DFT results

Substitutional Mn (Mn_{Co}) in fcc cobalt (12.5% Mn) was studied in PW91, where its near-Fermi-level density of states (DOS, window half-width ≈ 0.4 eV) equals 1.489 states/eV per atom, its spin polarisation near the Fermi level equals -14.51 %, its total spin moment per cell equals 11.67 μB and its largest local magnetic moment (spin contribution) equals 1.887 μB.

Substitutional vanadium on the Zr site (site 2 of 2) in ordered Hf0.25Zr0.75O2 (Pmm2) (1 in 12) was studied in GGA-PBE, where its ΔE_sub equals 3.7 eV.

A neutral O vacancy (V_{O}) in RuO2 (ruthenium dioxide) (P42/mnm) (24-atom cell) was studied in r²SCAN, where its near-Fermi-level density of states (DOS, window half-width ≈ 0.4 eV) equals 0.613 states/eV per atom.

Ta6CN2 (P312) was studied in DFT-LDA, where its formation enthalpy equals -1.0 eV per atom.

Neutral interstitial C (C_{i}) in MoGeSi (I4mm) (27-atom cell) was studied in GGA-PBEsol, where its maximum atomic displacement in the host lattice equals 0.207 Å.

Si2GeC (P-4m2) was studied in SCAN (remark: doubtful: the cell and its end members may not have kept one structure), where its SiGe–SiC mixing energy (F-43m endmembers as reference) equals 449.1 meV atom⁻¹.

Substitutional La on the Sr site (La_{Sr}) in Ir2Sr (I41/amd) (under -1% of biaxial strain in the (001) plane, 25% La) was studied in WC, where its near-Fermi-level density of states (DOS, window half-width ≈ 0.4 eV) equals 0.834 states/eV per atom.

rock-salt lead selenide was studied in revPBE, where its computed band gap equals 0.3 eV. Measurements on it find a band gap of 0.26 eV (NaCl type, at L).

Nb2Pb4AlScO12 (Amm2) was studied in TPSS, where its hole effective mass mh* harmonically averaged over directions equals 0.512 m_e.

Within GGA-PBE, substitutional C on the N site (C_{N}) in In3NPAs (P3m1) (1 in 4) is found to have a ΔE_sub of 1.6 eV.

Within GGA-PBE, WTi3C4 (R-3m) is found to have an a of 3.064 Å, a c-axis lattice parameter of 30.18 Å, a D_calc of 7.621 g/cm3, a mean nearest-neighbour distance of 2.164 Å and a minimum atomic pair distance r_min of 2.157 Å.

A sheet of WMoS3Se (Cm) (1 layer) was studied in HSE06@PBE, where its computed band gap equals 2.3 eV.

a (010)-oriented Bi2AgS3Br surface (P21/m) (6.0 Å film) was studied in GGA-PBEsol, where its ionization energy equals 5.7 eV.

Substitutional Pt on the Au site (Pt_{Au}) (4-fold site) in tetragonal AuCsCl3 (1 in 6) was studied in r²SCAN, where its computed E_gap (HOMO-LUMO) equals 0.000 eV.

Within GGA-PBEsol, a (001)-oriented rutile tungsten dioxide surface (6.8 Å film) (remark: doubtful) is found to have a near-Fermi-level density of states (DOS, window half-width ≈ 0.2 eV) of 0.154 states/eV per atom.

Within PET-MAD-S 1.6 (machine-learned potential), GaNiPdAs (Pmn21) is found to have a V/N of 15 A^3/atom.

Within AM05, substitutional Zr on the Ti site (Zr_{Ti}) in WTiSi4 (F222) (1 in 6) (remark: doubtful: it includes the strain energy of another functional's geometry) is found to have a ΔE_sub of 0.5 eV.

SiGe2N4 (P21/m) was studied in HSE (remark: doubtful: it includes the strain energy of another functional's geometry), where its Ge3N4–Si3N4 mixing energy (P63/m endmembers as reference) equals 8.477 meV atom⁻¹.

Si3C (P-4m2) was studied in r²SCAN, where its near-Fermi-level density of states (DOS, window half-width ≈ 0.4 eV) equals 0.091 states/eV per atom.

Within PBE+D3(BJ), a neutral Se vacancy (V_{Se}) in ordered NbS1.5Se0.5 (P3m1) (24-atom cell) (remark: doubtful) is found to have a near-Fermi-level density of states (DOS, window half-width ≈ 0.4 eV) of 0.550 states/eV per atom.

Within PET-OMat-S+D3(BJ) (machine-learned potential), Hg3SeTe2 (I-4m2) is found to have a formation enthalpy of -0.1 eV per atom.

A neutral Al vacancy (V_{Al}) (site 1 of 4) in Al6ZnSiN8 (Pm) (32-atom cell) was studied in AM05, where its total spin moment per cell equals 3 μB and its largest local magnetic moment (spin contribution) equals 0.767 μB.

Within r²SCAN, a (11-20)-oriented ordered AlP0.25As0.5Sb0.25 surface (R3m) (6.1 Å film) is found to have an ionization energy of 5.3 eV.

A freestanding sheet of orthorhombic silicon phosphide (1 layer) was studied in rev-vdW-DF2, where its ionization energy equals 6.0 eV.

Within GGA-PBE, a (001) film of LiAg2 (about 14 Å thick ({0001} on the underlying hexagonal axes), with Cd for the outermost Ag) is found to have a near-Fermi-level density of states (DOS, window half-width ≈ 0.2 eV) of 0.381 states/eV per atom.

ordered Zr0.5Ti0.5N (C2/m) was studied in GGA-PBEsol, where its minimum atomic pair distance r_min equals 2.118 Å.

Within DFT-LDA, a sheet of ScSbSeTe2 (Cm) (2 layers) (remark: doubtful) is found to have an ionization energy of 5.0 eV.

Within GGA-PBE, LaYNb2O8 (C2) is found to have a hole effective mass mh* harmonically averaged over directions of 1.824 m_e.

a (100)-oriented CuBiSeO surface (P4/nmm) (9.7 Å film) was studied in DFT-LDA, where its E_vac − EF equals 4.5 eV.

InGa2Al3As4P2 (P1) was studied in GGA-PBEsol, where its formation enthalpy equals -0.4 eV per atom.

γ-stannous fluoride was studied in SevenNet-l3i5 (machine-learned potential), where its V/N equals 19 A^3/atom. As measured, SnF2 (P212121) has a volume of 18.11 Å³/atom (diffraction).

A freestanding sheet of ordered GeSe0.5Te0.5 (P21/m) (1 layer) was studied in DFT-LDA, where its formation enthalpy equals -0.1 eV per atom.